Calculated properties

Compound, Symmetry, Case, Method, Remark, Result, expt.
TiMn2Ga, Fm-3m, "+2.4% biaxial strain in the (001) plane, other dimensions held", r2SCAN+rVV10, doubtful, net magnetization 1.24 μB per atom, -
Ag2C2N2OS, "Pm, monoclinic", -, DD-r2SCANH, -, calculated energy gap 4.18 eV, -
Bi3O2S3, "I4/mmm, tetragonal", biaxially strained by +0.8% in the (001) plane, HSE06+D3(BJ), -, volume per atom 20.0 Å^3/atom, unstrained Bi3O2S3 (I4/mmm): volume = 20.31 Å³/atom (diffraction)
Rh3Pt3Au2Zn4 intermetallic, "I4/mmm, tetragonal", uniaxial strain ∥ [001]: -0.8%, r2SCAN meta-GGA, -, electronic density of states near the Fermi level (within about 0.4 eV) 0.632 states/eV per atom; energy relative to the unstrained structure 0.210 meV atom⁻¹; tension-positive uniaxial stress -0.432 GPa, -
lithium arsenide Li3As, "Fm-3m, cubic", -, r2SCAN meta-GGA, -, volume per atom 14.4 Å^3/atom, Li3As (P63/mmc): volume = 16.27 Å³/atom (diffraction)
Ge3Sn5, "P-43m, cubic", -, HSE06 hybrid DFT, -, calculated energy gap 0.00 eV, -
rubidium platinum sulfide Rb2PtS2, "Immm, orthorhombic", -, DFT-LDA, -, calculated energy gap 1.14 eV, -
Hf2Mn3Ga, R-3m, +1% biaxial strain in the (0001) plane, PET-OMat-S (machine-learned potential), -, volume per atom 14.8 Å^3/atom, -
Pd2Cu2InSn intermetallic, "I4mm, tetragonal", -, DFT-LDA, -, electronic density of states near the Fermi level (within about 0.2 eV) 0.406 states/eV per atom, -
Au2Br3IRb6, "C2, monoclinic", -, r2SCAN meta-GGA, -, electron effective mass 0.76 mₑ, -
Be2Se2TeZn, "I-4m2, tetragonal", -, LMBJ, -, electron effective mass 0.43 mₑ, -
copper tin chloride Cu2SnCl6, "R3, rhombohedral", "+3% biaxial strain parallel to (0001), zero out-of-plane strain", GGA-PBEsol, -, calculated smallest direct gap 0.699 eV, -